Computed values

DFT-PBEsol run on TiV2NbO8 in Cmm2 finished: theoretical Eg = 0.00 eV
DFT-PBE run on tetragonal SnTiO3 (remark: doubtful) finished: electron band mass = 1.03 m₀
DFT-PBEsol run on Ta2NbC3 in P-6m2, -3% strain along the [0001] axis, no transverse cell relaxation finished: theoretical Eg = 0.00 eV
DFT-PBE run on K2AgFeH6 in P4/mmm finished: density of states within about 0.2 eV of the Fermi energy = 0.457 states/eV per atom, spin polarisation near the Fermi level = -79.99 %, highest spin moment of any atom = 2.160 μB
PBE+D3(BJ) run on Pt2TeSe3 in P2/m, -1% biaxial strain in the (001) plane (remark: doubtful: it relaxed to a cell whose proportions differ from the given one's by over 8%) finished: density of states within about 0.4 eV of the Fermi energy = 0.296 states/eV per atom, strain energy = 2.406 meV per atom, avg. in-plane stress (+ = tension) = -1.819 GPa
DFT-PBE run on ordered Ta1.5Nb1.5RuC2 in P-3m1, +2% uniaxial deformation along [1-100] finished: density of states within about 0.4 eV of the Fermi energy = 0.544 states/eV per atom, strain energy = 5.552 meV per atom, uniaxial stress (tension positive) = 6.834 GPa
DFT-PBE run on chalcopyrite magnesium silicon nitride, -0.8% uniaxial deformation along [001] finished: strain averaged over the two transverse directions = 0.303 %
SevenNet-0+D3(BJ) (machine-learned potential) run on ordered Cs0.5K0.5Cl in R-3m, (0001) biaxial strain, ε = -0.5% finished: strain energy = 0.131 meV per atom, avg. in-plane stress (+ = tension) = -0.119 GPa
DFT-PBEsol run on HfWCo in Fmmm finished: cell parameter a = 4.917 Å, unit cell dimension b = 8.551 Å, unit-cell parameter c = 8.638 Å, density ρ = 15.41 g/cm^3, average nearest-neighbor distance = 2.548 Å, minimum first-shell distance around Co = 2.458 Å
DFT-PBE run on HfTi2Si2 in I4/mmm, (110) biaxial strain, ε = +1.2% finished: lattice strain Δd/d0 of the (110) planes = -0.911 %
PET-OMat-S (machine-learned potential) run on NbAl5 in R-3c (remark: without LO-TO splitting) finished: ω_max(Γ) = 361 1/cm
DFT-PBEsol run on ordered Mg0.75Zn0.25F2 in Immm finished: ΔHf = -3.25 eV per atom
SevenNet-0 (machine-learned potential) run on ordered Sr0.5Ca0.5ReBi2 in P4mm finished: volume = 27.3 Å³ per atom
DFT-PBE run on Fe3NiB4 in Cm, +1% uniaxial deformation along [100] finished: cell parameter a = 5.823 Å, unit cell dimension b = 5.948 Å, unit-cell parameter c = 3.963 Å, density ρ = 7.003 g/cm^3, average nearest-neighbor distance = 1.963 Å, minimum first-shell distance around Ni = 2.111 Å
DFT-PBEsol run on L12 Cu3Ag in Pm-3m finished: Poisson's ratio (Voigt–Reuss–Hill average) = 0.348, polycrystalline longitudinal elastic wave velocity vl = 4.737 km/s, polycrystalline shear wave velocity = 2.285 km/s, ΘD (elastic) = 327.5 K
DFT-PBEsol run on ordered Si2.75Ge0.25N4 in P1, +1% uniaxial deformation along [001] finished: volume = 10.7 Å³ per atom
PBE0 run on LuScO3 in R3m finished: theoretical Eg = 5.48 eV
HSE06@PBE run on M'-yttrium orthotantalate finished: theoretical Eg = 5.93 eV; vs experimental value: band gap = 5.1 eV (powder, absorption edge and luminescence excitation)
DFT-PBE run on CsCl-type TiZn finished: density ρ = 6.065 g/cm^3, average nearest-neighbor distance = 2.721 Å, cell parameter a = 3.142 Å, mean Zn-site bond distance (CN = 8) = 2.721 Å; vs experimental value: a = 3.146 Å (B2 (CsCl type))
DFT-PBEsol run on Pb2LuNbO6 in Fm-3m finished: theoretical minimum vertical band gap = 2.347 eV
DFT-r2SCAN run on WHfSi2O8 in Imm2 finished: volume = 9.8 Å³ per atom
DFT-PBEsol run on CrNbN2 in P4/mmm finished: net magnetic moment μ = 0.56 Bohr magnetons per atom
DFT-PBEsol run on HfZrSe4, sheet, +3% biaxial strain in its plane finished: IP = 5.77 eV
DFT-PBE run on Pt8PI in P-4 finished: density ρ = 16.91 g/cm^3, average nearest-neighbor distance = 2.437 Å, cell parameter a = 5.361 Å, unit-cell parameter c = 5.872 Å, mean distance between the Pt site and its first-shell neighbors = 2.414 Å
revPBE run on Pb2SnTiO6 in P4mm (remark: doubtful: it includes the strain energy of another functional's geometry) finished: ΔHf = -1.65 eV per atom
PET-OMAD-S+D3(BJ) (machine-learned potential) run on sinoite (disilicon dinitride oxide), +0.5% uniaxial deformation along [001] finished: strain energy = 0.257 meV per atom, uniaxial stress (tension positive) = 1.398 GPa
MACE-MPA-0 (machine-learned potential) run on PtAg in Pm finished: ΔHf = -0.01 eV per atom
DFT-PBEsol run on HfZrSeSTe2, sheet finished: WF = 5.00 eV
MACE-MPA-0 (machine-learned potential) run on GST-124 (GeSb2Te4), sheet finished: ΔHf = -0.13 eV per atom
DFT-r2SCAN run on Ga5BN6 in R3 finished: electron band mass = 0.23 m₀
DFT-PBEsol run on AuScHg2 in Fm-3m finished: volume = 18.5 Å³ per atom
Stillinger-Weber (force field) run on WSSe, sheet, under an in-plane biaxial strain of -1.5% finished: strain energy = 6.515 meV per atom, average in-plane stress σ2D (+ tensile, − compressive) = -2.417 N/m